DFT results

- rhombohedral potassium hexafluoroarsenate(V): r²SCAN high-frequency dielectric constant 1.85, min. optical phonon freq. (Γ point) 56 1/cm, frequency of the highest optical mode at the Γ point (LO–TO splitting included) 737 1/cm
- BaPb2I6 in P-62m: r²SCAN high-frequency dielectric constant 6.65
- Na2Be4O5 in Cm: r²SCAN high-frequency dielectric constant 2.62, lowest optical phonon frequency 73 1/cm, frequency of the highest optical mode at the Γ point (LO–TO splitting included) 1184 1/cm, inverse effective dielectric constant (1/ε∞ − 1/ε_0) 0.251
- TlPt2S3 in P-3m1: r²SCAN high-frequency dielectric constant 14.55
- KBaScF6 in P3: r²SCAN high-frequency dielectric constant 2.34, min. optical phonon freq. (Γ point) 82 1/cm, frequency of the highest optical mode at the Γ point (LO–TO splitting included) 569 1/cm, mean infrared-active phonon frequency 137 1/cm
- ZrNI in P21/c: r²SCAN high-frequency dielectric constant 5.85
- RbSrCl3 in R-3: r²SCAN high-frequency dielectric constant 2.31
- Pb3IBrF4 in I4mm: r²SCAN high-frequency dielectric constant 4.71
- ZrBr2 in C2/m: r²SCAN high-frequency dielectric constant 10.57
- lithium scandium bromide (Li3ScBr6) in C2/m: r²SCAN high-frequency dielectric constant 3.42, lowest optical phonon frequency 60 1/cm, frequency of the highest optical mode at the Γ point (LO–TO splitting included) 343 1/cm, maximum principal refractive index n_max 1.89, largest principal value of Z*(Sc) 3.88 e
- scheelite-type samarium orthoarsenate: r²SCAN high-frequency dielectric constant 3.71, lowest optical phonon frequency 122 1/cm, frequency of the highest optical mode at the Γ point (LO–TO splitting included) 891 1/cm, wavenumber span over which the real part of the dielectric function ε1 is negative, within 770 to 1250 cm⁻¹ 70 1/cm
- TaO2(ClO2) in P321: r²SCAN high-frequency dielectric constant 3.65
- K2AuNbO4 in Amm2: r²SCAN high-frequency dielectric constant 4.75, min. optical phonon freq. (Γ point) 87 1/cm, frequency of the highest optical mode at the Γ point (LO–TO splitting included) 825 1/cm, mean infrared-active phonon frequency 148 1/cm
- KSnAs in P63mc: r²SCAN high-frequency dielectric constant 8.81, min. optical phonon freq. (Γ point) 37 1/cm, frequency of the highest optical mode at the Γ point (LO–TO splitting included) 219 1/cm
- BaPb2P2 in P-3m1: r²SCAN high-frequency dielectric constant 12.15
- orthorhombic sodium borofluoride: HSE high-frequency dielectric constant 1.69, min. optical phonon freq. (Γ point) 46 1/cm, frequency of the highest optical mode at the Γ point (LO–TO splitting included) 1195 1/cm
- zinc(II) selenocyanate (Zn(SeCN)2) in I-4: r²SCAN high-frequency dielectric constant 3.62
- ilmenite-type sodium metabismuthate: r²SCAN high-frequency dielectric constant 4.01, lowest optical phonon frequency 99 1/cm, frequency of the highest optical mode at the Γ point (LO–TO splitting included) 581 1/cm, ν(Na) for oscillation in unison with its own images 191 1/cm
- CsHfF5 in P4/m: r²SCAN high-frequency dielectric constant 2.07
- MgTlSb in P4/nmm: r²SCAN high-frequency dielectric constant 18.97
- lithium selenoindate (LiInSe2) in R-3m: r²SCAN high-frequency dielectric constant 7.35
- SrPbI4 in Pmc21: r²SCAN high-frequency dielectric constant 4.86
- scandium carbodiimide (Sc2(CN2)3) in R-3c: r²SCAN high-frequency dielectric constant 4.33, min. optical phonon freq. (Γ point) 77 1/cm, frequency of the highest optical mode at the Γ point (LO–TO splitting included) 2275 1/cm
- sodium orthophosphate (Na3PO4) in P21/m: r²SCAN high-frequency dielectric constant 2.19, lowest optical phonon frequency 62 1/cm, frequency of the highest optical mode at the Γ point (LO–TO splitting included) 1117 1/cm, inverse effective dielectric constant (1/ε∞ − 1/ε_0) 0.282
- LaBiO2Te in C2/m: r²SCAN high-frequency dielectric constant 8.93
- LiZnInS2 in R3m: r²SCAN high-frequency dielectric constant 6.28, lowest optical phonon frequency 61 1/cm, frequency of the highest optical mode at the Γ point (LO–TO splitting included) 362 1/cm, ν(Li) for oscillation in unison with its own images 220 1/cm
- cotunnite-type calcium difluoride: HSE high-frequency dielectric constant 2.23, lowest optical phonon frequency 84 1/cm, highest phonon frequency 496 1/cm; vs experiment: CaF2 (fluorite, Fm-3m): electronic permittivity 2.05 (300 K, FT-IR reflectivity and transmittance with Lorentz fit)
- pyrochlore lutetium digermanate: r²SCAN high-frequency dielectric constant 4.10, min. optical phonon freq. (Γ point) 52 1/cm, frequency of the highest optical mode at the Γ point (LO–TO splitting included) 784 1/cm, mean infrared-active phonon frequency 171 1/cm
- antimony selenide iodide (SbSeI) in Pnma: r²SCAN high-frequency dielectric constant 8.93
- KBa2Nb3O10 in Cmcm: r²SCAN high-frequency dielectric constant 4.29, lowest optical phonon frequency 46 1/cm, frequency of the highest optical mode at the Γ point (LO–TO splitting included) 951 1/cm
- Li2MgBr4 in Pc: r²SCAN high-frequency dielectric constant 2.67, min. optical phonon freq. (Γ point) 38 1/cm, frequency of the highest optical mode at the Γ point (LO–TO splitting included) 361 1/cm
- SrTh2N2F4 in P-3m1: r²SCAN high-frequency dielectric constant 3.87, min. optical phonon freq. (Γ point) 74 1/cm, frequency of the highest optical mode at the Γ point (LO–TO splitting included) 637 1/cm, total hyperbolic bandwidth 333 1/cm